Computed values

rev-vdW-DF2 run on L12 TiZn3 (space group Pm-3m, no. 221) finished: C44 = 76.67 GPa, isotropic Poisson ratio (VRH) = 0.312, longitudinal sound speed in the polycrystalline material = 4.890 km s⁻¹, speed of sound (shear waves, polycrystal) = 2.557 km s⁻¹, Debye temperature (elastic) = 347.0 K
PET-MAD-S 1.6 (machine-learned potential) run on ordered Al0.8Ga0.2N (space group R-3m, no. 166) finished: C44 = 160.2 GPa, isotropic Poisson ratio (VRH) = 0.190, longitudinal sound speed in the polycrystalline material = 10.09 km s⁻¹, speed of sound (shear waves, polycrystal) = 6.240 km s⁻¹, Debye temperature (elastic) = 1005 K
PET-OMat-S (machine-learned potential) run on hexagonal cadmium(II) telluride, initial structure: wurtzite finished: C44 = 10.91 GPa, isotropic Poisson ratio (VRH) = 0.326, longitudinal sound speed in the polycrystalline material = 2.995 km s⁻¹, speed of sound (shear waves, polycrystal) = 1.522 km s⁻¹, Debye temperature (elastic) = 153.2 K; vs experiment: CdTe (F-43m): Debye temperature 164 K (from elastic constants); CdTe (zincblende, F-43m): Poisson's ratio 0.41, longitudinal speed of sound 3.4 km/s (300 K), transverse speed of sound 1.7 km/s (300 K)
PBE+D4 run on wurtzite indium monoarsenide (remark: doubtful) finished: C44 = 19.53 GPa, isotropic Poisson ratio (VRH) = 0.320, empirically estimated Vickers hardness = 3.340 GPa, longitudinal sound speed in the polycrystalline material = 3.891 km s⁻¹, speed of sound (shear waves, polycrystal) = 2.002 km s⁻¹, Debye temperature (elastic) = 218.4 K; vs experiment: InAs (F-43m): Poisson's ratio 0.3, Knoop hardness 380 kgf/mm² (25 g load, orientation-dependent), longitudinal speed of sound 4.28 km/s, transverse speed of sound 2.35 km/s, Debye temperature 262 K
PBEsol run on rock-salt hafnium(III) nitride finished: C44 = 127.1 GPa, isotropic Poisson ratio (VRH) = 0.254, longitudinal sound speed in the polycrystalline material = 6.094 km s⁻¹, speed of sound (shear waves, polycrystal) = 3.501 km s⁻¹, Debye temperature (elastic) = 515.7 K; vs experiment: C44 150 GPa (rock salt), Poisson's ratio 0.25 (cubic), Debye temperature 291 K (NaCl type, 298 K, diffraction, X-ray Debye-Waller factors)
LDA run on TiN (space group Fm-3m), on the lattice of HfN finished: C44 = 139.9 GPa, isotropic Poisson ratio (VRH) = 0.143, longitudinal sound speed in the polycrystalline material = 7.619 km s⁻¹, speed of sound (shear waves, polycrystal) = 4.918 km s⁻¹, Debye temperature (elastic) = 720.0 K; vs experiment: unstrained TiN (B1, Fm-3m): Debye temperature 636 K (calorimetric, computed per mole of metal atoms, not per mole of all atoms, low-temperature specific heat); unstrained TiN (Fm-3m): Poisson's ratio 0.22 (ceramic), longitudinal speed of sound 9.4 km/s (Brillouin scattering), transverse speed of sound 5.72 km/s (Brillouin scattering); unstrained TiN (cubic, Fm-3m): C44 163 GPa
PET-OMat-S+D3(BJ) (machine-learned potential) run on ordered Sc0.8In0.2N (space group I4/mmm, no. 139) finished: C44 = 137.2 GPa
non-SCC DFTB (tight binding) run on 2H-carborundum, initial structure: wurtzite finished: C44 = 163.2 GPa, total energy with respect to the P63mc structure = 12.11 meV/atom, isotropic Poisson ratio (VRH) = 0.137, empirically estimated Vickers hardness = 28.22 GPa, longitudinal sound speed in the polycrystalline material = 11.87 km s⁻¹, speed of sound (shear waves, polycrystal) = 7.699 km s⁻¹; vs experiment: SiC (phase not stated): Knoop hardness 24.52 GPa (CVD), longitudinal speed of sound 13.06 km/s, transverse speed of sound 7750 m/s, or 7.75 km/s (ceramic, ultrasonic pulse-echo); SiC (α, P63mc): Poisson's ratio 0.19 (ceramic)
PET-MAD-S 1.6 (machine-learned potential) run on I6PbRb2Sn (space group P4/mmm, no. 123) finished: C44 = 3.55 GPa
PBE run on face-centered cubic metallic silver finished: C44 = 41.07 GPa, isotropic Poisson ratio (VRH) = 0.365, longitudinal sound speed in the polycrystalline material = 3.565 km s⁻¹, speed of sound (shear waves, polycrystal) = 1.643 km s⁻¹, Debye temperature (elastic) = 211.0 K; vs experiment: C44 46.12 GPa (single crystal, 293 K, adiabatic), Poisson's ratio 0.38 (298 K), longitudinal speed of sound 3.6 km/s (typical value), transverse speed of sound 1.61 km/s (polycrystal, 295 K), Debye temperature 215 K (fcc, 298 K)
SevenNet-0 (machine-learned potential) run on O2Sc2Te (space group I4/mmm, no. 139) finished: C44 = 17.10 GPa, isotropic Poisson ratio (VRH) = 0.318, longitudinal sound speed in the polycrystalline material = 4.779 km s⁻¹, speed of sound (shear waves, polycrystal) = 2.469 km s⁻¹, Debye temperature (elastic) = 322.7 K
PBE run on LiCNi3 (space group Pm-3m) finished: C44 = 27.81 GPa, largest single-site spin moment (m_max) = 0.190 μ_B, directionally averaged bare plasma frequency = 3.131 eV, ⟨ρλ⟩ (orientational average) = 11.65 10⁻¹⁶ Ω m², isotropic Poisson ratio (VRH) = 0.358, longitudinal sound speed in the polycrystalline material = 6.132 km s⁻¹
PET-OMat-S (machine-learned potential) run on YNi2Ga2C (space group I4/mmm) finished: C44 = 38.85 GPa, isotropic Poisson ratio (VRH) = 0.366
MACE-MPA-0 (machine-learned potential) run on HfTaCSi (space group R3m) finished: C44 = 50.57 GPa, isotropic Poisson ratio (VRH) = 0.331, longitudinal sound speed in the polycrystalline material = 4.539 km s⁻¹, speed of sound (shear waves, polycrystal) = 2.282 km s⁻¹, Debye temperature (elastic) = 310.9 K
SevenNet-l3i5 (machine-learned potential) run on ordered Ge0.7Si0.3 (space group R3m, no. 160) finished: C44 = 31.30 GPa, isotropic Poisson ratio (VRH) = 0.294, empirically estimated Vickers hardness = 5.138 GPa, longitudinal sound speed in the polycrystalline material = 5.179 km s⁻¹, speed of sound (shear waves, polycrystal) = 2.796 km s⁻¹, Debye temperature (elastic) = 328.6 K
PET-OMAD-S (machine-learned potential) run on AsB5Sb4 (space group R3m, no. 160) finished: C44 = 63.72 GPa, isotropic Poisson ratio (VRH) = 0.218, empirically estimated Vickers hardness = 10.80 GPa, longitudinal sound speed in the polycrystalline material = 5.738 km s⁻¹, speed of sound (shear waves, polycrystal) = 3.445 km s⁻¹, Debye temperature (elastic) = 441.5 K
GFN1-xTB (tight binding) run on AsIn3P2 (space group P3m1, no. 156) finished: C44 = 17.97 GPa
PBE run on gray arsenic (space group R-3m, no. 166) finished: C44 = 30.69 GPa, highest phonon frequency at q = 0 for the cell used in the calculation = 245.4 cm^-1; vs experiment: C44 22.57 GPa (295 K, quoted from Pace et al.)
vdW-DF-cx run on CaGeMg (space group F-43m, no. 216) finished: C44 = 22.39 GPa, isotropic Poisson ratio (VRH) = 0.222, longitudinal sound speed in the polycrystalline material = 5.198 km s⁻¹, speed of sound (shear waves, polycrystal) = 3.107 km s⁻¹, Debye temperature (elastic) = 346.7 K
PBEsol run on Ag2GeLi (space group Fm-3m, no. 225), at the lattice parameters of LiPd2Ge finished: C44 = 92.17 GPa, isotropic Poisson ratio (VRH) = 0.372
PET-MAD-S 1.6 (machine-learned potential) run on Mg6SeTe5 (space group P-3m1, no. 164) finished: C44 = 34.08 GPa, isotropic Poisson ratio (VRH) = 0.226, longitudinal sound speed in the polycrystalline material = 4.411 km s⁻¹, speed of sound (shear waves, polycrystal) = 2.624 km s⁻¹, Debye temperature (elastic) = 294.6 K
SevenNet-l3i5 (machine-learned potential) run on ordered ZnSn0.5Ge0.5O3 (space group R3, no. 146) finished: C44 = 71.91 GPa
PET-OMat-S (machine-learned potential) run on CGe4Sn (space group P3m1, no. 156) finished: C44 = 28.85 GPa, isotropic Poisson ratio (VRH) = 0.303, empirically estimated Vickers hardness = 4.069 GPa, longitudinal sound speed in the polycrystalline material = 4.221 km s⁻¹, speed of sound (shear waves, polycrystal) = 2.245 km s⁻¹, Debye temperature (elastic) = 267.3 K
PET-OMat-S (machine-learned potential) run on Al4N5Y (space group R-3m, no. 166) finished: C44 = 141.7 GPa, isotropic Poisson ratio (VRH) = 0.226, longitudinal sound speed in the polycrystalline material = 9.279 km s⁻¹, speed of sound (shear waves, polycrystal) = 5.519 km s⁻¹, Debye temperature (elastic) = 855.0 K
PET-MAD-S 1.6 (machine-learned potential) run on LiAc4HgGe2 (space group R-3m) finished: C44 = 5.20 GPa, isotropic Poisson ratio (VRH) = 0.418, longitudinal sound speed in the polycrystalline material = 2.503 km s⁻¹, speed of sound (shear waves, polycrystal) = 0.939 km s⁻¹, Debye temperature (elastic) = 101.7 K
MACE-MPA-0 (machine-learned potential) run on strontium disilicide (space group R-3m, no. 166) finished: C44 = 30.10 GPa, isotropic Poisson ratio (VRH) = 0.248, longitudinal sound speed in the polycrystalline material = 5.633 km s⁻¹, speed of sound (shear waves, polycrystal) = 3.262 km s⁻¹, Debye temperature (elastic) = 370.5 K; vs experiment: SrSi2 (P4332): Debye temperature 380 K (polycrystal, from elastic constants, quoted from Hashimoto et al.)
MACE-MPA-0 (machine-learned potential) run on Hf2O6PbSr (space group P4/mmm, no. 123) finished: C44 = 74.90 GPa, isotropic Poisson ratio (VRH) = 0.272, longitudinal sound speed in the polycrystalline material = 5.760 km s⁻¹, speed of sound (shear waves, polycrystal) = 3.221 km s⁻¹, Debye temperature (elastic) = 440.1 K
PET-OMat-S (machine-learned potential) run on Hg6SSe5 (space group P3m1, no. 156) finished: C44 = 13.15 GPa, isotropic Poisson ratio (VRH) = 0.340, longitudinal sound speed in the polycrystalline material = 2.864 km s⁻¹, speed of sound (shear waves, polycrystal) = 1.410 km s⁻¹, Debye temperature (elastic) = 151.4 K
PET-OMat-S (machine-learned potential) run on tau-MnAl (space group P4/mmm) finished: C44 = 119.1 GPa
SevenNet-0 (machine-learned potential) run on Li3AgO3 (space group P42/mnm) finished: C44 = 27.58 GPa, isotropic Poisson ratio (VRH) = 0.297, longitudinal sound speed in the polycrystalline material = 5.324 km s⁻¹, speed of sound (shear waves, polycrystal) = 2.861 km s⁻¹, Debye temperature (elastic) = 426.4 K
PET-OMat-S (machine-learned potential) run on Al3As2Sb (space group P3m1) finished: C44 = 30.28 GPa
MACE-MPA-0 (machine-learned potential) run on CdMg3Se6Zn2 (space group P31m, no. 157) finished: C44 = 16.22 GPa, isotropic Poisson ratio (VRH) = 0.325, longitudinal sound speed in the polycrystalline material = 4.185 km s⁻¹, speed of sound (shear waves, polycrystal) = 2.130 km s⁻¹, Debye temperature (elastic) = 238.3 K